DFT results

According to WC, ilmenite-type MgSnO3 (space group R-3) has a conduction-band effective mass of 0.30 m₀.
At the PBEsol level, Ni2NH (space group P-4m2) (at 4 GPa) shows a volume per atom of 7.9 Å^3/atom.
According to PET-MAD-S 1.6 (machine-learned potential), orthorhombic Na₃F₂Cl (space group Immm) (Imm2 configuration) has a configurational energy (Immm ordering taken as zero) of 0.000 meV/atom.
Experimentally, PtSe2 (layered, P-3m1) has a C33 of 31.8 GPa (film, low-frequency Raman and coherent phonon spectroscopy). According to LDA, 1T-PtSe₂ (space group P3̄m1) has a C13 of 53.35 GPa, a C33 of 69.59 GPa, a C44 of 42.78 GPa and a νH of 0.281.
According to CHGNet 0.3.0 (machine-learned potential), rhombohedral ZrFe₂SrO₆ (space group R32) has a lowest zone-center optical phonon frequency (negative if imaginary) of -265.6 cm-1.
According to PBEsol, BaPbBr6 (space group R-3m) (remark: without LO-TO splitting) has a highest Γ-point phonon frequency of 160 cm-1.
At the PBEsol level, tetragonal PtMn₃F₈ (space group P4̄2m) shows a volumetric mass density of 5.852 g cm⁻³, an average nearest-neighbor distance of 2.112 Å, a lattice constant a of 5.141 Å, a unit-cell parameter c of 5.495 Å and a mean distance between the platinum site and the 4 closest atoms of 2.176 Å.
At the PBE level, CdHgZnTe3 (space group P3m1) (+0.8% uniaxial strain along [11-20]) shows a lattice constant a of 4.583 Å, a unit-cell parameter c of 11.24 Å, a volumetric mass density of 6.146 g cm⁻³, an average nearest-neighbor distance of 2.773 Å, a shortest Te–X distance (X in the first shell) of 2.675 Å and a longest Te bond length in the first coordination shell of 2.866 Å.
According to PBEsol, rhombohedral Ag₄AsH (space group R3̄m) (same cell size and shape as Ag₄AsF) has a density of states within about 0.2 eV of the Fermi energy of 0.373 states/eV per atom.
At the PBE level, wurtzite BP (+1% equibiaxial strain in (0001), other strain components zero) shows a lowest zone-center optical phonon frequency (negative if imaginary) of 214.5 cm-1.
According to PBEsol, RuNiAl2 (space group P4/mmm) has a lowest zone-center optical phonon frequency (negative if imaginary) of 166.9 cm-1.
As measured, W2Zr (Fd-3m) has a volume of 18.36 Å³/atom (diffraction). At the r2SCAN level, cubic W₂Zr (space group Fd3̄m) shows a volume per atom of 18.3 Å^3/atom.
At the PBEsol level, Hf3Zn (space group Pmm2) shows a density of states within about 0.2 eV of the Fermi energy of 0.879 states/eV per atom.
At the MACE-MPA-0 (machine-learned potential) level, orthorhombic AuLi₂KO₂ (space group Imm2) (remark: without LO-TO splitting) shows a highest Γ-point phonon frequency of 724 cm-1.
At the rev-vdW-DF2 level, SnZnO2 (space group Pm) shows a shortest O–X distance (X in the first shell) of 1.913 Å and a longest O bond length in the first coordination shell of 2.137 Å.
At the LDA level, an isolated sheet of VSeTe shows a maximum spin magnetic moment on a single atom of 0.925 Bohr magnetons.
At the Stillinger-Weber (force field) level, orthorhombic Zn₂Hg₃Cd₃Se₈ (space group Cmm2) shows a volume per atom of 26.6 Å^3/atom.
At the PBE+D3(BJ) level, orthorhombic MoAsI (space group Pnma) (+1% equibiaxial strain in (001), other strain components zero) shows an average nearest-neighbor distance of 2.624 Å, a shortest As–X distance (X in the first shell) of 2.586 Å and a longest As bond length in the first coordination shell of 2.887 Å.
As measured, RuSrO3 (orthorhombic) has a saturation moment per atom of 0.28 μB (low temperature). At the PBEsol level, tetragonal RuSrO₃ (space group I4/mcm) shows a net magnetic moment μ of 0.34 μB/atom.
At the rev-vdW-DF2 level, BiMnS3 (space group C2/m) (+0.75% biaxial strain in the (010) plane) shows a net magnetic moment μ of 0.00 μB/atom.
At the PET-OMAD-S (machine-learned potential) level, In3GaN3As (space group P3m1) (remark: doubtful: the cell is unstable against strain in DFT) shows a C44 of 31.95 GPa, a νH of 0.362, an empirically estimated Vickers hardness of 4.641 GPa, a longitudinal sound speed in the polycrystalline material of 4.671 km s⁻¹, a vt (polycrystal) of 2.174 km s⁻¹ and a Debye temperature derived from elastic moduli of 283.7 K.
According to HSE06@PBE, monoclinic SnSi₇C₈ (space group Pm) has a calculated Eg of 2.42 eV.
At the PET-OMat-S+D3(BJ) (machine-learned potential) level, monoclinic Ga₂B₂AsPSb₂ (space group Pm) shows a ΔEf of 0.18 eV per atom.
In the lab, NiSi (Pnma) shows a volume of 12.09 Å³/atom (diffraction). According to BLYP, B20 NiSi has a volume per atom of 12.2 Å^3/atom.
According to PBEsol, Sr2GeVO6 (space group P-3m1) has a lowest zone-center optical phonon frequency (negative if imaginary) of -67.95 cm-1.
According to PBE+D3(BJ), B1 SiC (remark: doubtful: it includes the strain energy of another functional's geometry) has a ΔE (vs. R3m phase) of 694.6 meV/atom.
When unstrained BiI3 (R-3) is measured, the optical gap is 1.68 eV (UV-Vis). At the HSE06@PBE level, trigonal BiI₃ (space group P3̄) (+3.6% equibiaxial strain in (0001), other strain components zero) shows a calculated Eg of 3.06 eV.
According to PBEsol, orthorhombic GeSi₂O₆ (space group C222) ((010) in-plane biaxial strain of -1.6%) has a lattice constant a of 5.089 Å, a lattice parameter b of 9.266 Å, a unit-cell parameter c of 5.604 Å, a volumetric mass density of 2.825 g cm⁻³, an average nearest-neighbor distance of 1.635 Å and a shortest Si–X distance (X in the first shell) of 1.614 Å.
At the MACE-MPA-0 (machine-learned potential) level, rhombohedral AlGa₇N₂P₆ (space group R3m) (remark: without LO-TO splitting) shows a highest Γ-point phonon frequency of 572 cm-1.
At the PBE level, monoclinic SnSiO₄ (space group P2₁) ((100) in-plane biaxial strain of -0.8%) shows a longest Si bond length in the first coordination shell of 1.641 Å and a strain perpendicular to the (100) plane of 0.652 %.
At the PBE level, tetragonal SeMoO₆ (space group P4/mmm) shows a volumetric mass density of 4.220 g cm⁻³, an average nearest-neighbor distance of 1.874 Å, a lattice constant a of 3.775 Å, a unit-cell parameter c of 7.483 Å and a mean distance between the selenium site and the 6 closest atoms of 1.875 Å.
In experiments on unstrained SnO (P4/nmm), the band gap is 0.7 eV. According to LAK, alpha-SnO (-3.6% equibiaxial strain in (001), other strain components zero) has a calculated Eg of 0.00 eV.